Compound & Symmetry & Case & experiment & Theory & Volume per atom [Å³/atom] \\
\hline
CuAu-ordered Ga₀.₅In₀.₅Sb & #115 & at 1.5 gigapascals & - & r2SCAN+rVV10 & 30.6 \\
Cd₃Mn₂Te₅ & #166 & collinear AFM, moments changing sign from one (101̄0) plane to the next & - & DFT-PBEsol & 25.3 \\
Fe4Co3Ni & P4/mmm & - & - & DFT-PBE & 11.5 \\
Li₁₂Au₄SO₁₁ & #38 & uniaxial [010] strain of -0.75% & - & DFT-PBEsol & 11.1 \\
cubic Heusler Ni₂MnGa & - & uniaxial [111] strain of -1.5% & - & SevenNet-0 (machine-learned potential) & 12.1 \\
Co₂AgPd & #187 & - & - & MACE-MPA-0 (machine-learned potential) & 14.1 \\
IrGe & Pnma & - & volume 15.37 Å³/atom (diffraction) & PET-OMat-S (machine-learned potential) & 16.0 \\
W₃ZrS₆Se₂ & #44 & - & - & GFN1-xTB (tight binding) & 18.4 \\
CoPtCu₆ & #187 & - & - & DFT-PBE & 12.4 \\
CuGaPCl & #24 & +2% (100) biaxial strain & - & PET-OMAD-S+D3(BJ) (machine-learned potential) & 19.7 \\
Pt2Mo-type VNi2 & Immm & +1.5% uniaxial strain along [100] & unstrained VNi2 (Immm): volume 11.57 Å³/atom (diffraction) & MEAM (force field) & 12.2 \\
AgInBi₂O₇ & #119 & at 2.5 gigapascals & - & DFT-PBEsol & 14.4 \\
PbSi₂CGe₂ & #156 & - & - & PET-MAD-S 1.6 (machine-learned potential) & 18.6 \\
Mo4S5Se3 & Pm & Pm order with 25% unlike pairs & - & PBE+D3(BJ) & 18.2 \\
Ga₃PAs₂ & #156 & P3m1 chemical order, 33% hetero-pairs & - & PET-OMAD-S (machine-learned potential) & 21.8 \\
Pd3PtGe2Si2 & Pm & - & - & DFT-PBEsol & 15.3 \\